Formula, Space group, Functional, Remark, Result, lab value
CuPdBr4, C2/m, HSE06, -, computed least direct gap 1.97 eV, -
Zr2Co2Ir2ZnAl, P-4m2, r2SCAN, -, "sizes of spin moments (with spin-orbit coupling, Co) 1.35 μB", -
ScMg5Au6, Immm, r2SCAN, -, states at the Fermi level per eV per atom of its element (Sc 3d) 1.03; states at the Fermi level per eV per atom of its element (Au 5d) 0.055, -
Li3Zn2SbO6, C2/m, r2SCAN, -, bulk over shear modulus 1.90; longitudinal sound speed 6.07 km/s; transverse sound speed 3.38 km/s; mean sound speed 3.76 km/s; Debye temperature 527 K; minimum lattice thermal conductivity 1.6 W/(m K), "Debye temperature 515 K (polycrystal, calorimetric, relaxation calorimetry)"
olivine manganese(III) phosphate, -, r2SCAN+U, elastically unstable, elastic constant (C44) -42.3 GPa; elastic constant (C55) 63.3 GPa; elastic constant (C66) 18.0 GPa, -
Nb2WMo8, C2/m, r2SCAN, -, shear modulus 117 GPa; Young's modulus 304 GPa; Poisson ratio 0.30; density 10.7 g/cm³; hydrostatic bulk modulus 258 GPa; universal anisotropy index 0.29, -
Co22B6Sb, Fm-3m, r2SCAN + spin-orbit coupling, -, spin magnetisation 1.34 T, -
YSiBO5, P3_1, r2SCAN, -, r2SCAN gap without the coupling 6.04 eV, -
PrNi4B, P6/mmm, r2SCAN, -, absorption of a small sphere in water (400 to 700 nm) 15 μm²/μm³; absorption of a small sphere in water (700 to 1350 nm) 4.3 μm²/μm³, -
B2 potassium bromide, -, r2SCAN+rVV10, -, bulk over shear modulus 1.77; longitudinal sound speed 3.38 km/s; transverse sound speed 1.92 km/s; mean sound speed 2.13 km/s; Debye temperature 203 K; minimum lattice thermal conductivity 0.41 W/(m K), "KBr (Fm-3m): longitudinal speed of sound 3.075 km/s (isotropic speed); KBr (phase not stated): Debye temperature 177 K (79 to 417 K, calorimetric, heat capacity Debye fit); KBr (rock salt, Fm-3m): transverse speed of sound 1.696 km/s (single crystal, 300 K, Hill average of single-crystal constants, ultrasonic pulse)"
Rh2Ir3Pt2, Cmmm, r2SCAN, -, colour CIELAB (L*) 91; colour CIELAB (a*) 0.00; colour CIELAB (b*) 1; colour CIELAB (C*) 1, -
CaCu2Zn5, Immm, r2SCAN, -, quadrupole coupling size (Cu) 6.32 MHz; highest NQR line (Cu) 3.16 MHz, -
RaSrHfSnO6, F-43m, r2SCAN, -, distance to the next valence band 0.00 eV, -
Mn2Pt4Zn3, C2/m, r2SCAN, -, "sizes of spin moments (with spin-orbit coupling, Mn) 3.97 μB", -
Y2AuGe2, P4/mbm, r2SCAN, -, "electrons per atom (filled shells, Ge 4p) 3.0; band centre from the Fermi level (filled shells, Ge 4p) -2.99 eV", -
K2NiO2, I4/mmm, r2SCAN+U, -, field gradient Vzz (K) 1.75 ×10²¹ V/m²; field gradient's asymmetry (K) 0.00; quadrupole coupling size (K) 2.55 MHz; highest NQR line (K) 1.27 MHz; field gradient Vzz (Ni) 0.75 ×10²¹ V/m²; field gradient's asymmetry (Ni) 0.00, -
K4UO2(CO3)3, C2/c, r2SCAN, -, elastic constant (C44) 17.3 GPa; elastic constant (C55) 18.8 GPa; elastic constant (C66) 16.1 GPa; elastic constant (C15) -5.4 GPa; elastic constant (C25) -2.3 GPa; elastic constant (C35) -5.6 GPa, -
Cs3(HSeO4)(SeO4), P2_1/m, r2SCAN, -, mean Bader charge (Cs) 0.91 e; mean Bader charge (H) 0.64 e; mean Bader charge (Se) 2.92 e; mean Bader charge (O) -1.15 e, -
ScRu3Al2, Cmmm, r2SCAN, -, elastic constant (C44) 103 GPa; elastic constant (C55) 83.0 GPa; elastic constant (C66) 67.3 GPa, -
ZrPd12In3, P4/mmm, r2SCAN, -, volume 16.0 Å³ per atom, -
dibarium ferrite, P4/mmm, r2SCAN+U, -, hole mass (in the ab plane) 0.88 m_e, -
Na2Rh2GeSe6, C2/m, r2SCAN, -, hole mass (along b) 1.2 m_e; hole mass (at 3° from the normal to the bc plane) 1.4 m_e; hole mass (at 3° from c) 2.5 m_e, -
Sr2Ag7Al12, P-6, r2SCAN, -, nearest neighbours (Ag–Al) 2.62 Å; nearest neighbours (Sr–Ag) 3.31 Å; nearest neighbours (Sr–Al) 3.38 Å, -
Be2(AsO4)(OH)·2H2O, P2_1/c, r2SCAN+rVV10, -, energy of formation -1.68 eV per atom, -